Calculated properties

Ni2B (space group I4/mcm); DFT (PBE); unit-cell edge length a 4.973 Å; unit cell dimension c 4.267 Å [expt.: a = 4.977, c = 4.235 Å (powder XRD)]
NaAl11O17 (space group P63/mmc); SCAN; mean atomic volume 10.5 Å³/atom [expt.: volume 10.53 Å³/atom (diffraction)]
orthorhombic I (space group Cmce), on the r2SCAN+rVV10 structure; hybrid DFT (HSE06); theoretical energy gap 1.67 eV [expt.: band gap 1.3 eV]
Pd2In3 (space group P-3m1); rev-vdW-DF2; unit-cell edge length a 4.565 Å; unit cell dimension c 5.591 Å [expt.: a = 4.53, c = 5.5 Å (D5_13 type)]
Zn2GeO4 (space group R-3); DFT (PBE); unit-cell edge length a 14.458 Å; unit cell dimension c 9.650 Å [expt.: a = 14.233, c = 9.526 Å (undoped, XRD Rietveld refinement)]
CsCl-type CsI (space group Pm-3m), cell and ions relaxed in r2SCAN+rVV10; r2SCAN+rVV10 with independent particles and r2SCAN+rVV10's gap, at 589 nm; RI 1.92; birefringence magnitude 0.000 [expt.: refractive index 1.7876 (at 589.3 nm)]
Mn3O4 (space group I4_1/amd); r2SCAN0; shear modulus (isotropic average) 56.0 GPa; aggregate Young's modulus 150 GPa; ν (polycrystalline) 0.339; C11 304 GPa; C12 87.1 GPa; C13 115 GPa
tetragonal AgInSe2; LAK; ΔE_f -0.62 eV/atom [expt.: formation enthalpy -241.8 kJ/mol, or -0.6265 eV/atom]
GdScO3 (space group Pnma); B3LYP (remark: of the electrons alone, at long wavelengths); RI 2.05; birefringence magnitude 0.0506 [expt.: GdScO3 (Pnma): refractive index 2.17 (film, ellipsometry at 400 nm)]
K2O2 (space group Cmce); r2SCAN+rVV10; unit-cell edge length a 6.662 Å; length of lattice vector b 6.911 Å; unit cell dimension c 6.399 Å [expt.: a = 6.736, b = 7.001, c = 6.479 Å (diffraction, on the paper's own axes)]
L21 Ru2TiGe; PBE+D3; unit-cell edge length a 6.018 Å [expt.: a = 6.034 Å (polycrystal, 300 K, powder X-ray diffraction)]
Tl6SI4 (space group P4/mnc); DFT (r2SCAN); ΔE_f -0.70 eV/atom [expt.: formation enthalpy -0.5607 eV/atom (298 K, EMF)]
Na2CdGe2Se6 (space group Cc), cell and ions relaxed in r2SCAN+rVV10; B3LYP (remark: it relaxed far from the starting structure); theoretical direct band gap 2.72 eV
zinc blende BeS, geometry: r2SCAN; QSGW with the vertex; theoretical energy gap 4.97 eV [expt.: band gap 5.5 eV]
chiolite Na5Al3F14; hybrid DFT (HSE06); mean atomic volume 11.8 Å³/atom [expt.: volume 11.63 Å³/atom (diffraction)]
NiO (space group Fm-3m); r2SCAN+rVV10; zone-centre transverse optical phonon frequency 396 cm-1 [expt.: zone-centre TO phonon 401 cm⁻¹ (298 K, infrared absorption)]
fluorite CaF2; r2SCAN+D3 (remark: of the electrons alone, at long wavelengths); RI 1.48; birefringence magnitude 0.000 [expt.: refractive index 1.4 (approximate); CaF2 (Fm-3m): size of the birefringence 0.0025 (evaporated film, from columnar microstructure, optic axis normal to film)]
red bronze KMo3O9; RPBE; theoretical energy gap 0.77 eV
skutterudite LaOs4Sb12; DFT (r2SCAN); longitudinal wave velocity v_l 4.50 km/s; shear sound velocity 2.55 km/s; Debye temperature (Θ_D) 290 K [expt.: Debye temperature 270 K (single crystal, calorimetric, relaxation calorimetry)]
LiOH (space group P4/nmm), on the r2SCAN+rVV10 structure; RPA; cohesive energy per atom 3.74 eV/atom [expt.: cohesive energy 266.48 kcal/mol (single crystal, atomization enthalpy at 298.15 K)]
smithsonite (ZnCO3) (space group R-3c); DFT (r2SCAN); unit cell dimension c 14.963 Å [expt.: a = 4.66, c = 15.02 Å (smithsonite)]
K4Nb2S11 (space group Pca2_1); DFT (r2SCAN); cohesive energy per atom 3.93 eV/atom
Co2FeGa (space group Fm-3m); LAK; ΔE_f -0.17 eV/atom [expt.: formation enthalpy -103 kJ/mol (give or take 0.027, at 298 K, by direct synthesis calorimetry)]
Mo2N (space group I41/amd); BLYP; unit-cell edge length a 4.311 Å; unit cell dimension c 8.135 Å [expt.: a = 4.2, c = 8 Å (diffraction)]
cubic SrTiO3; r2SCAN+D4 (remark: without LO-TO splitting); highest optical phonon frequency at Γ 541 cm-1 [expt.: highest zone-centre phonon 546 cm⁻¹ (cubic perovskite, earlier experimental reports)]
EuPO4 (space group P21/c); DFT (r2SCAN); magnetic moment per atom 1.00 μ_B/atom
CsB3O5 (space group P2_12_12_1); DFT (r2SCAN); ΔE_f -2.58 eV/atom
honeycomb Na2IrO3; PBE+D3 (remark: without LO-TO splitting); highest optical phonon frequency at Γ 536 cm-1
alpha-NiS (space group P6_3/mmc); B3LYP; spin magnetic moment of Ni 1.42 μ_B [expt.: ordered moment 1.5 μB (B8, for Ni, 0 K)]
Sn4As3 (space group R-3m); vdW-DF-cx (remark: the same as without the splitting, since it is a metal in vdW-DF-cx); maximum Gamma-point phonon wavenumber with the LO-TO correction 165 cm-1
Ta3N5 (space group Cmcm); HSE06+D3 (remark: the highest of several in any direction); ω_LO(Γ) 1005 cm-1
LiGaSe2 (space group Pna21); r2SCAN0; theoretical direct band gap 4.25 eV [expt.: band gap 3.66 eV (at 80 K, from the optical absorption edge, on a single crystal)]